Simulation summary

PET-OMat-S (machine-learned potential) gives WMoSi4 in P4/mmm a cell volume per atom of 13.6 Å3/atom.

When In (I4/mmm) is measured, the volume is 26.14 Å³/atom (diffraction). PET-OMat-S (machine-learned potential) predicts that In in I41/amd has a cell volume per atom of 28.6 Å3/atom.

PET-OMat-S (machine-learned potential) gives PdAgCoIn in P3m1 a cell volume per atom of 16.7 Å3/atom.

DFT (PBEsol) predicts that trigonal KAlGeO₄ in No. 159 has a cell volume per atom of 15.4 Å3/atom.

MACE-MPA-0 (machine-learned potential) predicts that LaFeS3 in R3m (at 1.5 GPa) (remark: doubtful: it relaxed to a cell whose proportions differ from the given one's by over 8%) has a cell volume per atom of 20.0 Å3/atom.

DFT (PBE) predicts that trigonal Al₃P₂As in No. 156 has a cell volume per atom of 21.8 Å3/atom.

DFT (PBEsol) gives rhombohedral B₂NP in No. 160 a cell volume per atom of 8.7 Å3/atom.

SevenNet-l3i5 (machine-learned potential) gives rhombohedral ZnZrO₃ in No. 161 a cell volume per atom of 12.2 Å3/atom.

DFT (PBEsol) predicts that monoclinic HfGe₄SiN₈ in No. 12 has a cell volume per atom of 10.4 Å3/atom.

PBE+D3(BJ) gives hexagonal SbTaSe₄ in No. 187 (biaxially strained by -3% in the (0001) plane) a cell volume per atom of 22.2 Å3/atom.

DFT (PBEsol) predicts that D023 HfAl₃ has a cell volume per atom of 16.8 Å3/atom.

rigid-ion Morse (force field) gives monoclinic Zr₃SiO₈ in No. 10 a cell volume per atom of 11.7 Å3/atom.